According to SevenNet-0 (machine-learned potential), Mo₆Al₂C (I4/mmm) has a V/N of 14.6 A^3/atom.
According to rev-vdW-DF2, ordered WSe₀.₂₅Te₁.₇₅ (Pm) has a V/N of 24.9 A^3/atom.
At the TM level, ordered Zn₀.₅Hg₀.₅S₀.₂₅Te₀.₇₅ (P3m1) shows a V/N of 29.0 A^3/atom.
According to PBEsol, Zn₂TiO₄ (P4₃22) (biaxial ε∥ = +0.75%, (001) plane) has a V/N of 10.8 A^3/atom. When unstrained Zn2TiO4 (P4322) is measured, the volume is 10.81 Å³/atom (diffraction).
According to PET-OMAD-S (machine-learned potential), orthorhombic NiGe (ε_[001] = -0.5%, uniaxial) has a V/N of 13.1 A^3/atom. In the lab, unstrained NiGe (Pnma) shows a volume of 13.40 Å³/atom (diffraction).
According to MACE-MPA-0 (machine-learned potential), SrCuO₂ (Cmcm) (ε_[010] = -2%, uniaxial) has a V/N of 13.8 A^3/atom.
According to HSE03, Ta2MoO6 (P-31m) has a V/N of 11.8 A^3/atom.
According to PET-OMAD-S (machine-learned potential), Nb₄Al (Fmmm) (ε_[001] = -0.75%, uniaxial) has a V/N of 17.1 A^3/atom.
According to MS0, WSi2 (Pnma) has a V/N of 14.1 A^3/atom. In the lab, WSi2 (I4/mmm) shows a volume of 13.48 Å³/atom (diffraction).
According to PBEsol, In₇Te (Fm3̄m) (ε_[111] = +1.6%, uniaxial) (remark: doubtful: the k-mesh, or the interpolation on it, may be too coarse) has a V/N of 26.9 A^3/atom.
According to PBEsol, SnSi₂ (Pmna) has a V/N of 23.9 A^3/atom.
At the SevenNet-0 (machine-learned potential) level, corundum-type V₂O₃ (ε_[112̄0] = +3%, uniaxial) shows a V/N of 10.8 A^3/atom. Experimentally, unstrained V2O3 (R-3c) has a volume of 9.88 Å³/atom (diffraction).